First-principles data

Compound	Space group	Theory	Volume [Å³/atom]	measured
brucite (MDH)	-	r2SCAN	8.0	volume = 8.20 Å³/atom (diffraction)
yttrium nickel carbide YNiC2	Amm2	revPBE	12.4	-
Co3S4	Fd-3m	PBEsol	13.7	volume = 14.84 Å³/atom (diffraction)
MnP-type iridium monosilicide	-	MS2	13.9	volume = 13.99 Å³/atom (diffraction)
InSb2S4Cl	C2/m	optB86b-vdW	24.2	volume = 24.32 Å³/atom (293 K, diffraction)
rutile NiF2	P42/mnm	AM05	11.0	volume = 11.12 Å³/atom (diffraction)
double perovskite Ca2AlTaO6	-	r2SCAN0	10.9	-
AgAuTe4	P2/c	r2SCAN	29.4	volume = 27.76 Å³/atom (diffraction)
C15 NbCr2	Fd-3m	rev-vdW-DF2	13.7	volume = 14.13 Å³/atom (diffraction)
KOH (caustic potash)	P21/c	r2SCAN	13.6	volume = 14.04 Å³/atom (diffraction)
RbY(TeO3)2	Pnma	MS2	18.2	volume = 17.90 Å³/atom (298 K, diffraction)
strontium manganese arsenide SrMn2As2	P-3m1	rev-vdW-DF2	21.9	-
OsAl2	I4/mmm	HSE06	13.7	-
tetragonal KO2	I4/mmm	r2SCAN	16.4	volume = 18.16 Å³/atom (diffraction)
KLuW2O8 (potassium lutetium double tungstate)	C2/c	rVV10	13.2	volume = 12.78 Å³/atom (293 K, diffraction)
BaMgF4 (barium magnesium tetrafluoride)	Cmc21	revTPSS	14.8	volume = 14.43 Å³/atom (10 K, diffraction)
tetrahedrite Cu12Sb4S13	-	HSE06	19.4	volume = 19.00 Å³/atom (295 K, diffraction)
monazite cerous phosphate	-	rVV10	12.9	volume = 12.45 Å³/atom (diffraction)
half-Heusler titanium cobalt antimonide	-	BLYP	17.8	-
kagome-staircase nickel orthovanadate	-	BLYP	11.2	volume = 10.70 Å³/atom (299 K, diffraction)
Ir2S3	Pbcn	revPBE+D3	15.3	-
cubic perovskite potassium trifluoromanganate	-	LDA	13.6	volume = 14.66 Å³/atom (190 K, diffraction)
BaSrTi2O6 (BST 50/50)	Fm-3m	RPBE	12.9	-
monoclinic lanthanum(III) phosphate	-	MACE-MPA-0 (a learned potential that was trained on PBE), at its own relaxed structure and not DFT's	13.2	volume = 12.66 Å³/atom (diffraction)
Hf-Au compound HfAu2	I4/mmm	PBE	18.7	-
Nb (columbium)	-	r2SCAN+rVV10	17.9	volume = 17.98 Å³/atom (diffraction)
InCl3 (indium trichloride)	C2/m	r2SCAN+rVV10	26.3	-
CaF2 (calcium difluoride)	Fm-3m	PBEsol	13.2	volume = 13.59 Å³/atom (diffraction)
Pt	Fm-3m	r2SCAN	15.3	volume = 15.09 Å³/atom (diffraction)
Zr2Co	I4/mcm	r2SCAN	18.5	volume = 18.62 Å³/atom (diffraction)
cubic Laves phase YIr2	-	r2SCAN+D4	17.7	volume = 17.75 Å³/atom (diffraction)
Co2Si	Pnma	vdW-DF3-opt2	10.4	volume = 10.89 Å³/atom (diffraction)